Calculated properties

dolerophanite (Cu$_2$O(SO$_4$)) | SCAN | net magnetic moment 0.12 μB per atom [lab value: CuS0.5O2.5 (alloy, C2/m): saturation moment per atom 0.0575 μB (along b, 1.5 K, neutron diffraction)]
orthorhombic GdScS$_3$ (Pnma, orthorhombic) | B3LYP (remark: in its own antiferromagnetic order) | net magnetic moment 0.00 μB per atom
Cs$_2$SnI$_6$ double perovskite | optB86b-vdW | lattice constant a 11.599 Å [lab value: a = 11.653 Å (powder, diffraction)]
triclinic CuWO$_4$ | revPBE+D3 | volume 11.3 Å³ per atom [lab value: volume 11.10 Å³/atom (diffraction)]
body-centered orthorhombic BeH$_2$ | rVV10 | elastic constant C33 90.3 GPa | elastic constant C44 30.7 GPa | elastic constant C66 22.8 GPa
rock-salt TiN (Fm-3m) | vdW-DF-cx | longitudinal speed of sound 10.1 km/s | transverse speed of sound 6.04 km/s | Debye temperature 941 K [lab value: longitudinal speed of sound 9.4 km/s (Brillouin scattering), transverse speed of sound 5.72 km/s (Brillouin scattering), Debye temperature 636 K (rock-salt (B1))]
monoclinic RbAuCl$_4$ (C2/c, monoclinic) | optB86b-vdW | volume 28.4 Å³ per atom [lab value: volume 29.33 Å³/atom (diffraction)]
α-Li$_2$O | HSE06 | lattice constant a 4.569 Å [lab value: a = 4.62 Å (diffraction)]
tetragonal EuIr$_2$Si$_2$ (I4/mmm, tetragonal) | r2SCAN | net magnetic moment 1.36 μB per atom
ferberite (FeWO$_4$) (P2/c, monoclinic) | revTPSS | formation energy -1.73 eV per atom [lab value: formation enthalpy -1182.8 kJ/mol (monoclinic, 298 K)]
wurtzite CdSe (P63mc) | B3LYP | static dielectric constant 10.4 [lab value: static permittivity 10 (hexagonal)]
Ta4AlC3 (P63/mmc) | vdW-DF3-opt2 | elastic constant C33 382 GPa | elastic constant C44 178 GPa | elastic constant C66 150 GPa
monoclinic KInS$_2$ (C2/c, monoclinic) | MS2 | lattice constant a 11.069 Å | lattice constant b 11.071 Å | lattice constant c 15.061 Å | cell angle β 100.67 degrees
rock salt VO (Fm$\bar{3}$m, cubic) | BEEF-vdW | longitudinal speed of sound 6.48 km/s | transverse speed of sound 3.29 km/s | Debye temperature 455 K [lab value: Debye temperature 614 K]
andradite (Ca$_3$Fe$_2$Si$_3$O$_{12}$) | optB86b-vdW | spin moment of Fe 3.84 μB
rhombohedral NaYbS$_2$ (R$\bar{3}$m, rhombohedral) | BLYP | lattice constant a 4.033 Å | lattice constant c 20.160 Å [lab value: a = 3.91, c = 20 Å (diffraction)]
HgCdSBr (Cmmm) | PBEsol | lattice constant a 9.528 Å | lattice constant b 16.545 Å | lattice constant c 5.396 Å
spinel CdCr2O4 (Fd-3m) | HSEsol (remark: without LO-TO splitting) | highest zone-center phonon frequency 719 cm⁻¹ [lab value: highest zone-centre phonon 647 cm⁻¹ (cubic spinel, single crystal, 290 K, Raman scattering)]
tetragonal La$_5$Si$_3$ (I4/mcm, tetragonal) | PET-OMat (a learned potential that was trained on PBE), at its own relaxed structure and not DFT's | formation energy -0.60 eV per atom
antifluorite Na$_2$S (Fm$\bar{3}$m, cubic) | RPBE | volume 24.8 Å³ per atom [lab value: volume 23.39 Å³/atom (diffraction)]
monoclinic CsBa$_2$SnS$_4$Cl (P2$_1$/c, monoclinic) | revPBE | lattice constant a 10.176 Å | lattice constant b 9.165 Å | lattice constant c 13.055 Å | cell angle β 91.44 degrees
orthorhombic BeAl$_2$O$_4$ (Pnma, orthorhombic) | PET-OMATPES (a learned potential that was trained on r²SCAN), at its own relaxed structure and not DFT's | formation energy -3.25 eV per atom [lab value: formation enthalpy -2280 kJ/mol (298 K)]
argyrodite-type Ag$_8$SiS$_6$ (Pna2$_1$, orthorhombic) | PBEsol (remark: it relaxed far from the starting structure) | volume 18.9 Å³ per atom [lab value: volume 19.59 Å³/atom (diffraction)]
orthorhombic MgFe$_2$O$_4$ (Imma, orthorhombic) | revPBE | net magnetic moment 0.00 μB per atom [lab value: MgFe2O4 (spinel, Fd-3m): saturation moment per atom 0.157 μB (0 K)]